First-principles data

1. CuAlSe2 [P42/m], Zn substituting for Cu, 1 in 8: HLE16 total magnetic moment per cell 0.997 μB, largest on-site spin moment 0.350 μB
2. tetragonal Y3TiGa12 [P4/mmm], neutral vacancy on the Ga sublattice (V_Ga) (site 2 of 5), 32 atoms per supercell, pure elements as reference: PBEsol (remark: doubtful) defect formation energy 0.66 eV
3. ScAuAg, (110) film, about 7 Å thick, with Cd for the outermost Ag: WC WF 4.29 eV
4. monoclinic K2HOBr [P21/m], (100) slab, 6.3 Å thick film: SG4 VBM depth below vacuum 4.30 eV
5. cubic IrRhZnSn [F-43m], (110) slab, 4.4 Å thick film: r²SCAN+SOC WF 4.77 eV
6. Al3P2Sb [Imm2], (100) surface, 12.1 Å film: PET-OMat-S (machine-learned potential) surface energy per unit area 0.67 J m⁻²
7. Ni3Fe3Cu2 [Cmmm]: EAM (force field) bulk modulus B0 133 GPa
8. rhombohedral Sc4AgZnGa2 [R-3m], neutral Sc-on-Ga antisite (Sc_Ga), 32 atoms per supercell, pure elements as reference: MACE-MPA-0 (machine-learned potential) defect formation energy 2.15 eV
9. triclinic AgIrAu10 [P-1]: HSE06 V/N 17.2 Å³/atom
10. tetragonal RhCu4Zn5 [P4/mmm]: MACE-MPA-0 (machine-learned potential) elastic stiffness c44 80.32 GPa, Poisson's ratio (Hill) 0.341
11. monoclinic ordered In0.875Ga0.125P [Cm], As-for-P substitution (As_P) (site 5 of 8), sublattice concentration 1/16: r²SCAN lattice parameter a 27.18 angstrom, unit-cell edge length b 4.143 angstrom, lattice constant c 7.188 angstrom, mean dopant-site bond length (CN = 4) 2.586 angstrom, atomic volume change ΔΩ/Ω0 0.626 %
12. hexagonal ZrNbAlC [P63mc]: PBEsol+DMFT largest long-lived d-shell local moment in the paramagnetic state 0.000 μB, max. d-shell μ_inst 1.691 μB
13. rhombohedral LaAlO3 [R-3c], Ru substituting for Al, 12.5% Ru: HSE06 (remark: doubtful) computed max. energy gap near EF 2.182 eV [measured: undoped LaAlO3 (perovskite, R-3c): band gap 5.6 eV]
14. orthorhombic Ba2AuCu [Pmc21], neutral vacancy on the Cu sublattice (V_Cu), 32 atoms per supercell, pure elements as reference: BEEF-vdW (remark: doubtful: it includes the strain energy of another functional's geometry) defect formation energy 0.24 eV
15. orthorhombic Ti5WRu6 [Immm]: PBEsol electronic density of states near the Fermi level (within about 0.4 eV) 0.764 states/eV per atom, polycrystalline shear modulus in the Voigt-Reuss-Hill approximation 109.1 GPa, E_Hill 285.4 GPa, Poisson's ratio (Hill) 0.308, longitudinal wave speed cL in a polycrystal 6.265 km/s, transverse elastic wave velocity in the polycrystal 3.299 km/s
16. tetragonal ordered Mg0.5Cd0.25Zn0.25O [I-42m], (100) slab, 11.8 Å thick film: r²SCAN computed electronic band gap 0.31 eV
17. CuInTe2 [I-42d]: r²SCAN lattice parameter a 6.238 angstrom, lattice constant c 12.47 angstrom [measured: a = 6.179, c = 12.36 Å]
18. orthorhombic HgZn2O3 [Fdd2], Cd-for-Zn substitution (Cd_Zn) (site 1 of 3), sublattice concentration 1/8: PBEsol0 (remark: doubtful: the step to a band edge, which was taken from another method's bands, may not hold here) computed max. energy gap near EF 1.311 eV, computed energy gap between occupied and unoccupied states 1.311 eV
19. YHBrI, neutral Y vacancy in a sheet, 36-atom cell: r²SCAN (remark: doubtful) E_vac − E_CBM 5.19 eV
20. monoclinic K2WO3S [C2/m], neutral vacancy on the W sublattice (V_W), 28 atoms per supercell, pure elements as reference: HSE06 (remark: doubtful) defect formation energy 3.73 eV
21. monoclinic In3Al4P2As5 [Cm]: HSE06 bulk modulus B0 71 GPa
22. Hf2Zr4GaSb2 [Amm2]: optB86b-vdW (remark: doubtful: it includes the strain energy of another functional's geometry) ΔE_mix vs. P-62m Hf6GaSb2 and P-62m Zr6GaSb2 -27.99 meV per atom
23. orthorhombic Sc2IrBiO8 [Cmmm], neutral Ir-on-Sc antisite (Ir_Sc), calculated in a cell of 24 atoms: HSE06 (remark: not the ground state) computed max. energy gap near EF 0.472 eV, computed energy gap between occupied and unoccupied states 0.130 eV, total magnetic moment per cell 2 μB, largest on-site spin moment 0.958 μB
24. NiMn6Pd [Pmm2]: PBEsol (remark: doubtful) total magnetic moment per atom 0.05 Bohr magnetons per atom